Computed values

compound & space group & system & functional & remark & result & observed \\
\hline
Li4Nb3Mn3Te2O16 & Cm & +2.4% uniaxial strain along [010], other dimensions held & PBE & not the ground state & net magnetization 0.50 μB per atom & - \\
MgZnSc4O8 & F-43m & - & PBE & - & electron effective mass m* 0.58 m0 & - \\
ordered In0.5Al0.5As & #160 & pressurized to 8 GPa & PBEsol & - & length of lattice vector a 4.016 angstrom; lattice parameter c 19.71 angstrom; ρ_calc 5.276 g cm⁻³; average distance from each atom to its closest neighbor 2.417 angstrom & - \\
germanium tetrabromide (GeBr4) & #215 & - & r2SCAN+D3(BJ) & - & ρ_calc 3.647 g cm⁻³; average distance from each atom to its closest neighbor 2.281 angstrom; length of lattice vector a 5.631 angstrom; average nearest-neighbor distance at the 4-coordinate Ge site 2.281 angstrom & - \\
ordered CdS0.5Se0.5 & #115 & +4.5% (001) biaxial strain, out-of-plane dimension fixed & PBEsol & - & lowest Γ-point phonon frequency excluding acoustic modes (imaginary reported as negative) 52.95 1/cm & - \\
O5 Sb1 Ta1 & #1 & P1 ordering, 67% unlike pairs & HSE06@PBE & - & theoretical electronic band gap 3.60 eV & - \\
O4 Ti1 W1 & #65 & pressurized to 5 GPa & PET-OMAD-S (machine-learned potential) & - & volume 10.5 Å³/atom & - \\
HgCd3S2Se2 & P3m1 & +3% biaxial strain in the (0001) plane, other dimensions held & SevenNet-l3i5+D3(BJ) (machine-learned potential) & - & E(ε) − E(0) 17.14 meV atom⁻¹; average in-plane stress (tensile positive) 3.161 GPa & - \\
hafnium silicate (HfSiO4) & #115 & - & SevenNet-l3i5+D3(BJ) (machine-learned potential) & - & formation enthalpy -2.72 eV/atom & HfSiO4 (hafnon (zircon structure), I41/amd): formation enthalpy = -2050.6 kJ/mol (298 K, drop solution calorimetry) \\
ordered Sn0.5Ge0.5O2 & #13 & ε_biax = +1% in the (001) plane & SCAN & - & electron effective mass m* 0.18 m0 & - \\
Bi1 Cl12 K4 P1 & #166 & - & PBEsol & - & volume 27.9 Å³/atom & - \\
Br4 Cu1 Ga1 & #12 & uniaxial [010] strain of +1% & PBE+D3(BJ) & doubtful & stress along the uniaxial loading direction (positive for tension) 0.429 GPa & - \\
orthorhombic SiSe2 & Ibam & +1.5% biaxial strain in the (100) plane & r2SCAN+D3(BJ) & doubtful & b 9.814 angstrom & SiSe2 (Ibam): b = 9.669 Å (structure determination, on the paper's own axes) \\
Ge4 Mn1 Se2 Te3 & #107 & uniaxial [001] strain of +1% & SevenNet-l3i5 (machine-learned potential) & - & volume 25.4 Å³/atom & - \\
ordered Mo0.25W0.75Te2 & #44 & uniaxial [001] strain of -1.5% & rev-vdW-DF2 & - & m_h* (harmonic average over directions) 0.547 m0; E(ε) − E(0) 2.341 meV atom⁻¹; stress along the uniaxial loading direction (positive for tension) -1.949 GPa & - \\
3C-silicon carbide & - & ε_biax = +3% in the (110) plane & PBEsol & - & ρ_calc 3.054 g cm⁻³; average distance from each atom to its closest neighbor 1.905 angstrom; shortest center-to-vertex distance in the C coordination polyhedron 1.905 angstrom; longest center-to-vertex distance in the C coordination polyhedron 1.937 angstrom; out-of-plane strain ε_⊥ for the (110) orientation -0.768 % & unstrained SiC (F-43m): density = 3.18 g/cm³ (whiskers, mostly beta) \\
As5 Ga6 Sb1 & #156 & +4.5% (11-20) biaxial strain, out-of-plane dimension fixed & SevenNet-l3i5 (machine-learned potential) & - & E(ε) − E(0) 35.14 meV atom⁻¹; average in-plane stress (tensile positive) 4.526 GPa & - \\
As1 Br1 Mg2 & #160 & - & PBE & - & single-crystal elastic constant C33 18.21 GPa; single-crystal elastic constant C44 6.61 GPa & - \\
Mn3CuP4O16 & Pm & - & PBE+U & - & maximum local spin moment 3.910 μ_B & - \\
Al1 Ga1 Hg2 O4 & #164 & - & r2SCAN & - & N(E) within ~0.2 eV of E_F 0.430 states/eV per atom & - \\
CZTS (Cu2ZnSnS4) & #82 & - & PET-OMat-S (machine-learned potential) & without LO-TO splitting & top zone-centre optical mode 322 1/cm & highest zone-centre phonon = 352 cm⁻¹ (single crystal, polarised Raman scattering) \\
Cl1 Cs1 I2 Sn1 & #47 & ε_biax = -0.5% in the (001) plane & PBEsol & - & length of lattice vector a 4.492 angstrom; b 5.406 angstrom; lattice parameter c 8.314 angstrom; ρ_calc 4.448 g cm⁻³; average distance from each atom to its closest neighbor 3.152 angstrom; shortest center-to-vertex distance in the Sn coordination polyhedron 2.703 angstrom & - \\
Al3 Ga3 In2 N8 & #6 & - & LDA & - & electron effective mass m* 0.19 m0 & - \\
Na2 Ni1 O4 Ti1 & #10 & - & HSE06 & - & net magnetization 0.25 μB per atom & - \\